We ran GW (G₀W₀@PBE) on tetragonal HfO2 and found that its calculated smallest direct gap is 6.300 eV. In the lab, HfO2 (monoclinic, P21/c) shows a smallest direct gap of 5.61 eV (powder, 300 K, diffuse reflectance).
We ran DFT (LDA) on PbGeSSe (#6) and found that its calculated smallest direct gap is 0.417 eV.
When CdZnS2 (#156) (+1.5% uniaxial deformation along [1-100]) is calculated with DFT (PBE), the lowest optical phonon at the zone centre (negative if imaginary) is 53.17 cm⁻¹.
We ran MACE-MPA-0 (machine-learned potential) on Li2AgAl3O6 (#12) (-1.6% (001) biaxial strain) and found that its volume is 9.3 Å³/atom.
We ran DFT (PBE) on La5YO9 (#156) (-0.75% (11-20) biaxial strain) and found that its lattice constant a is 3.889 Å, its lattice constant c is 18.28 Å, its density is 6.382 g/cm³, its mean distance to the nearest neighbour is 2.395 Å, its shortest distance from Y to its first shell of neighbours is 2.229 Å and its longest distance from Y to its first shell of neighbours is 2.308 Å.
When D022 MoAl3 is calculated with DFT (PBEsol), the elastic constant C44 is 96.03 GPa.
When D1a MoNi4 is calculated with MACE-MPA-0 (machine-learned potential), the volume is 11.8 Å³/atom. When it is measured, the volume is 11.66 Å³/atom (diffraction).
We ran revPBE+SOC on Sr2MgWO6 (I4/m) (-1% biaxial strain in the (001) plane) and found that its energy relative to the unstrained cell is 1.684 meV/atom and its mean in-plane stress, positive in tension is -2.102 GPa.
We ran PBE+D3(BJ) on NbW2MoS8 (#156) (2 GPa) and found that its volume is 17.1 Å³/atom.
When PtZnAl2 (P-3m1) is calculated with DFT (PBEsol), the density of states within about 0.2 eV of the Fermi level is 0.449 states/eV per atom and the mean Fermi velocity is 8.315 10⁵ m/s.
We ran DFT (LDA) on RuCu3Al8 (#21) (+1% (010) biaxial strain) and found that its density of states within about 0.4 eV of the Fermi level is 0.406 states/eV per atom and its mean in-plane stress, positive in tension is 1.628 GPa.
We ran DFT (PBE) on SrGaGeH (#156) (+2% biaxial (10-10) strain at constant perpendicular cell length) and found that its mean distance to the nearest neighbour is 2.171 Å, its shortest distance from H to its first shell of neighbours is 1.814 Å and its longest distance from H to its first shell of neighbours is 1.814 Å.
When wurtzite GaN (P63mc) is calculated with DFT (PBE), the bulk modulus is 183 GPa. In the lab, it shows a bulk modulus of 188 GPa (hexagonal).
When PdNiPt2O6 (Cmmm) is calculated with PBE+U, the energy of formation is -1.03 eV/atom.
When GaAlAsSb (#160) is calculated with PBE+D3(BJ), the lowest optical phonon at the zone centre (negative if imaginary) is 52.14 cm⁻¹.
We ran DFT (PBEsol) on Pb3C2Ge (#119) and found that its density of states within about 0.2 eV of the Fermi level is 0.249 states/eV per atom.
When Pt is calculated with AM05, the elastic constant C44 is 82.10 GPa, the Poisson's ratio (Hill average) is 0.392, the longitudinal speed of sound in a polycrystal is 4.210 km/s, the transverse speed of sound in a polycrystal is 1.777 km/s and the elastic Debye temperature is 243.1 K. As measured, Pt (Fm-3m) has a C44 of 76.5 GPa (single crystal, 300 K), a Poisson's ratio of 0.38 (fcc, commercial purity), a longitudinal speed of sound of 3.96 km/s (polycrystal, 293 K), a transverse speed of sound of 1.67 km/s (polycrystal, 293 K) and a Debye temperature of 240 K (low-temperature value).
When VNbO4 (I-4m2) is calculated with SCAN, the density of states within about 0.2 eV of the Fermi level is 0.185 states/eV per atom, the spin polarisation near the Fermi level is 77.74 % and the largest spin moment on one atom is 1.777 μB.
We ran DFT (PBEsol) on Tl4Au6S5 (#157) and found that its volume is 25.4 Å³/atom.
We ran WC on Cs2O6BrCl (#8) (remark: doubtful: it includes the strain energy of another functional's geometry) and found that its energy of formation is -0.75 eV/atom.
We ran PBE0@PBE on In3GaSe3S (P3m1) (+2.4% uniaxial strain along [11-20]) and found that its calculated smallest direct gap is 1.530 eV.
When TlTaO3 (#57) is calculated with DFT (PBEsol) (remark: doubtful), the lattice constant b is 10.02 Å and the lattice constant c is 5.717 Å.
We ran DFT (LDA) on Sn2Si3Ge5 (#44) (remark: doubtful: the gap is so narrow that the bands may be inverted) and found that its hole mass (harmonic mean over directions) is 0.099 m_e.
When Ga2SeS (#186) (-2% uniaxial deformation along [1-100]) is calculated with PBEsol+D3, the hole mass (harmonic mean over directions) is 0.302 m_e, the energy relative to the unstrained cell is 2.918 meV/atom and the uniaxial stress, positive in tension is -1.967 GPa.
When Cs2LiSbBr6 (#38) (+1.5% shear deformation between [001] and [100]) is calculated with DFT (PBE), the mean distance to the nearest neighbour is 2.924 Å, the shortest distance from Li to its first shell of neighbours is 2.788 Å and the longest distance from Li to its first shell of neighbours is 3.227 Å.
When Ti6VC2N5 (#160) (+1.5% (0001) biaxial strain) is calculated with GFN1-xTB (tight binding), the energy relative to the unstrained cell is 6.174 meV/atom and the mean in-plane stress, positive in tension is 6.708 GPa.
When In5P2As2Sb (Imm2) is calculated with DFT (LDA), the volume is 27.6 Å³/atom.
When HfZrO4 (#115) (+6.75% shear deformation between [001] and [110]) is calculated with DFT (PBEsol), the energy relative to the unstrained cell is 4.973 meV/atom and the shear stress is 2.210 GPa.
We ran DFT (PBE) on GeSi3C4 (#8) (+1.5% shear deformation between [001] and [010]) and found that its calculated smallest direct gap is 2.740 eV.
We ran DFT (r2SCAN) on cuprite Cu2O (6 GPa) and found that its melting point is 1037 K. As measured, Cu2O (cuprite, Pn-3m) at ambient pressure has a melting point of 1508 K (at 80 Pa).
We ran HSE03 on Ba2ZrTiO6 (P4/mmm) (+3.6% shear strain between [100] and [001]) and found that its calculated band gap is 3.01 eV. When unstrained Ba2ZrTiO6 (alloy, Pm-3m) is measured, the band gap is 3.3 eV (diffuse reflectance).
When PbSi5C5Sn (#156) is calculated with DFT (LDA), the density of states within about 0.4 eV of the Fermi level is 0.126 states/eV per atom.